DFT results

[DFT (r2SCAN)] Rb3F5 (P4/mmm): formation energy per atom = -2.20 eV atom⁻¹
[DFT (r2SCAN)] WRh3 (P63/mmc): r2SCAN resistivity of a square wire of width 8 nm at 300 K = 25.1 uOhm cm
[r²SCAN+rVV10] Pb2Cu2Te3 (Pnma): minimum optical vibrational frequency = -21 cm^-1, highest optical phonon frequency for q → 0 including the nonanalytic term = 231 cm^-1
[rev-vdW-DF2] BiTeI (bismuth tellurium iodide) (P3m1): formation energy per atom = -0.35 eV atom⁻¹; vs measured: formation enthalpy -82.58 kJ/mol (298 K, EMF data of Aliev and Babanly 2008)